compound  space group  system  expt.  method  remark  highest zone-center phonon frequency [cm-1]
GeSe₂  I4/mcm  lattice fixed to that of PbSe₂  -  DFT (LDA)  doubtful: differences from other cells or methods may come from unequal k-meshes, smearings or other settings; without LO-TO splitting  218
MgPbSe2  P-3m1  -  -  optB88-vdW  without LO-TO splitting  243
SrCoSi  P4/nmm  -  -  DFT-PBEsol  without LO-TO splitting  399
Hf₅Pd  P4/mmm  -  -  DFT (r2SCAN)  without LO-TO splitting  146
half-Heusler TiCoSb  F4̄3m  uniaxial strain ∥ [110]: -1%  unstrained TiCoSb (half-Heusler, F-43m): highest zone-centre phonon = 264 cm⁻¹ (300 K, Raman spectroscopy)  DFT-PBEsol  without LO-TO splitting  270
TiWVC₃  P3m1  -0.5% (101̄0) biaxial strain  -  PET-OMAD-S (machine-learned potential)  without LO-TO splitting  690
Nb₄C₂SnS  P6̄m2  -  -  PET-OMat-S (machine-learned potential)  without LO-TO splitting  623
NiCu₂In  P4/mmm  -  -  PET-OMAD-S (machine-learned potential)  without LO-TO splitting  230
YZnSbO  P4/nmm  -  -  DFT-PBEsol  without LO-TO splitting  462
FrCsPb₂F₆  Fm3̄m  -0.8% (111) biaxial strain  -  DFT-PBEsol  without LO-TO splitting  422
chalcopyrite CuGaTe2  I-42d  +1.5% uniaxial strain along [001]  -  DFT (r2SCAN)  without LO-TO splitting  205
KGaSe₂  C2/c  (001) biaxial strain, ε∥ = +2.4%, ε⊥ = 0  -  DFT-PBEsol  without LO-TO splitting  278
LuScNb2O8  Cm  -  -  DFT-PBEsol  without LO-TO splitting  868
CuScCl4  I-4  -  -  DFT-PBEsol  without LO-TO splitting  369
Cu₄Sn  I4/m  (001) biaxial strain, ε∥ = +1.6%, ε⊥ = 0  -  DFT (r2SCAN)  without LO-TO splitting  186
Hf₂Zr₂S₃Se₅  P3m1  -  -  rVV10  without LO-TO splitting  306